Formula & Symmetry & System & Theory & Remark & Cell volume per atom [Å3/atom] & measured \\
\hline
Zn$_2$Cu$_2$La & Fmmm & - & DFT-HSE06 & - & 18.8 & - \\
MgCdSTe & R3m & - & Hartree-Fock & - & 30.6 & - \\
antifluorite Na$_2$Se & - & - & AM05 & - & 26.7 & volume = 26.31 Å³/atom (diffraction) \\
PbGeSi2O8 & Immm & - & PET-OMAD-S (machine-learned potential) & - & 9.7 & - \\
ZnNiSc$_2$Si$_2$ & Pmm2 & - & PET-OMat-S (machine-learned potential) & - & 15.9 & - \\
hexagonal VSi$_2$ & - & -2.4% axial strain in the [11$\bar{2}$0] direction & CHGNet 0.3.0 (machine-learned potential) & - & 12.6 & unstrained VSi2 (P6422): volume = 12.82 Å³/atom (diffraction) \\
InCu$_4$Mn & F$\bar{4}$3m & +1% axial strain in the [110] direction & r²SCAN+rVV10 & - & 13.6 & - \\
Co$_2$C & Pnnm & - & LAK & - & 9.2 & volume = 9.38 Å³/atom (diffraction) \\
Ga$_3$PSb$_2$ & P3m1 & - & PET-OMat-S+D3(BJ) (machine-learned potential) & - & 25.8 & - \\
Ag3TaS3Te & R3m & - & rev-vdW-DF2 & - & 28.4 & - \\
NbW2C2N & Amm2 & - & DFT-r2SCAN & - & 10.6 & - \\
NiRh$_2$YB & P4/mmm & - & r²SCAN-L & - & 14.1 & - \\
AuPtRuV & Pmmm & +1.5% (100) biaxial strain & r²SCAN+D3(BJ)-ATM & doubtful & 15.0 & - \\
Zr$_2$Mo$_3$HfC$_2$N$_4$ & Amm2 & - & DFT-r2SCAN & - & 11.3 & - \\
ZnHgSSe & P6$_3$mc & - & DFT-HSE06 & - & 24.5 & - \\
Ni$_2$PdCo$_2$ & C2/m & - & DFT-r2SCAN & - & 11.6 & - \\